{"formula": "fluorite-type NiSi2", "xc": "DFT-LDA", "lowest zone-center optical phonon frequency (negative if imaginary) [1/cm]": 319.0}
{"formula": "Sc2Ru3Pd3C2", "sg": "P-4m2, #115", "case": "using the Sc2Ru3Ni3C2 cell parameters", "xc": "DFT (r2SCAN)", "density of electronic states g(E) within roughly 0.2 eV on either side of the Fermi level [states/eV per atom]": 0.405}
{"formula": "ZrWO5", "sg": "I4mm, #107", "case": "P = 5 GPa", "xc": "DFT (PBEsol)", "volume [Å3/atom]": 18.7}
{"formula": "Fe3Ni5Zn2", "sg": "P4/mmm, #123", "case": "under biaxial strain of +1.5% in the (001) plane", "xc": "DFT (PBE)", "net spin moment [μB/atom]": 1.02}
{"formula": "c-BP", "case": "uniaxial strain ∥ [111]: -1%", "xc": "HSEsol", "calculated smallest valence-to-conduction band gap at the same k-point [eV]": 4.220, "experiment": "BP (F-43m): smallest direct gap = 4.25 eV (film, photo- and electroreflectance)"}
{"formula": "Rb2PbSnIBr5", "sg": "Pmmm", "xc": "DFT (PBEsol)", "formation energy [eV/atom]": -1.27}
{"formula": "NbMoTe3", "sg": "P21/m", "xc": "DFT (PBEsol)", "density of electronic states g(E) within roughly 0.2 eV on either side of the Fermi level [states/eV per atom]": 0.554}
{"formula": "La5ScO9", "sg": "R3", "xc": "DFT (PBE)", "volume [Å3/atom]": 16.2}
{"formula": "BeCd2HgSe4", "sg": "Pm, #6", "xc": "DFT (PBEsol)", "effective mass of electrons [m_e]": 0.05}
{"formula": "ordered GaSe0.75S0.25", "sg": "P3m1, #156", "xc": "PBE+D3(BJ)", "bulk elastic modulus [GPa]": 32}
{"formula": "VSn2S3Se3", "sg": "P3m1, #156", "case": "under biaxial strain of -1% in the (0001) plane", "xc": "PBE+D3(BJ)", "density of electronic states g(E) within roughly 0.2 eV on either side of the Fermi level [states/eV per atom]": 0.212, "spin polarization near the Fermi level [%]": 73.15, "maximum site-projected spin moment [μ_B]": 1.204, "energy relative to the unstrained structure [meV atom⁻¹]": 1.816, "mean in-plane stress σ∥ (positive = tensile) [GPa]": -1.411}
{"formula": "SrCaNCl", "sg": "R3m, #160", "xc": "HSE06@PBE", "calculated smallest valence-to-conduction band gap at the same k-point [eV]": 3.412}
{"formula": "CdCl2", "sg": "P42/mnm", "xc": "DFT (r2SCAN)", "ρ_calc [g/cm^3]": 3.985, "mean nearest-neighbour (NN) spacing [Å]": 2.622, "a-axis lattice constant [Å]": 6.229, "c-axis length [Å]": 3.938, "avg. NN distance at the Cd site (6 neighbors) [Å]": 2.639, "experiment": "CdCl2 (C19, R-3m): density = 4.047 g/cm³"}
{"formula": "In2SiO5", "sg": "Pnma, #62", "xc": "DFT (PBE)", "formation energy [eV/atom]": -1.99}
{"formula": "Sn3SeTe2", "sg": "P-3m1, #164", "case": "under biaxial strain of -0.75% in the (0001) plane", "xc": "DFT (PBEsol)", "remark": "without LO-TO splitting", "highest Γ-point phonon frequency [1/cm]": 144}
{"formula": "WSnSe4", "sg": "P-6m2, #187", "xc": "DFT-LDA", "lowest zone-center optical phonon frequency (negative if imaginary) [1/cm]": 26.77}
{"formula": "CsCu2Br3", "sg": "Cmcm, #63", "xc": "SevenNet-0 (machine-learned potential)", "volume [Å3/atom]": 31.0, "experiment": "volume = 29.52 Å³/atom (diffraction)"}
{"formula": "TiNbO4", "sg": "P-4m2", "xc": "RPBE", "remark": "doubtful: it includes the strain energy of another functional's geometry", "formation energy [eV/atom]": -2.61}
{"formula": "Ba3HfO5", "sg": "I4/mcm, #140", "xc": "DFT-LDA", "second-order elastic constant C33 [GPa]": 138.4, "second-order elastic constant C44 [GPa]": 41.74}
{"formula": "zinc-blende GaN", "sg": "F-43m, #216", "case": "under biaxial strain of +3% in the (110) plane", "xc": "GFN1-xTB (tight binding)", "volume [Å3/atom]": 13.5, "experiment": "unstrained GaN (P63mc): volume = 11.52 Å³/atom (diffraction)"}
{"formula": "Sn2GeSi", "sg": "P3m1", "case": "at 3 GPa", "xc": "RPBE", "lowest zone-center optical phonon frequency (negative if imaginary) [1/cm]": 38.63}
{"formula": "CrVO4-type FePO4", "case": "moments aligned ferromagnetically", "xc": "DFT-LDA", "formation energy [eV/atom]": -2.05, "experiment": "FePO4 (phase not stated): formation enthalpy = -1297 kJ/mol"}
{"formula": "NiPd", "sg": "P-3m1, #164", "xc": "DFT (PBE)", "net spin moment [μB/atom]": 0.47}
{"formula": "Hf4Co7Ge6", "sg": "Im-3m, #229", "xc": "DFT-LDA", "density of electronic states g(E) within roughly 0.4 eV on either side of the Fermi level [states/eV per atom]": 0.500}
{"formula": "CoPdSi2", "sg": "P21/m", "xc": "DFT (PBE)", "avg. NN distance at the Co site (10 neighbors) [Å]": 2.533}
{"formula": "ordered W0.5Mo0.5S0.75Se1.25", "sg": "Cm, #8", "case": "under biaxial strain of -1% in the (100) plane", "xc": "r²SCAN+D3(BJ)", "calculated smallest valence-to-conduction band gap at the same k-point [eV]": 1.396}
{"formula": "K3MnAs2", "sg": "Ibam, #72", "xc": "DFT (PBE)", "maximum site-projected spin moment [μ_B]": 3.650}
{"formula": "rhombohedral Sb", "sg": "R-3m", "case": "+1% uniaxial strain along [11-20]", "xc": "DFT (PBE)", "average transverse strain [%]": -0.337}
{"formula": "V3Sb2Se3", "sg": "P-62m, #189", "case": "uniaxial strain ∥ [0001]: +2.4%", "xc": "AM05", "net spin moment [μB/atom]": 0.42}
{"formula": "Sc2S2Se", "sg": "P-3m1, #164", "xc": "HSE03", "calculated energy band gap [eV]": 1.61}
{"formula": "Ru4GeSi3", "sg": "R3", "xc": "RPBE", "formation energy [eV/atom]": -0.49}
{"formula": "In4PSb3", "sg": "P-4m2", "xc": "DFT (PBEsol)", "a-axis lattice constant [Å]": 4.503, "c-axis length [Å]": 12.70, "ρ_calc [g/cm^3]": 5.519, "mean nearest-neighbour (NN) spacing [Å]": 2.734}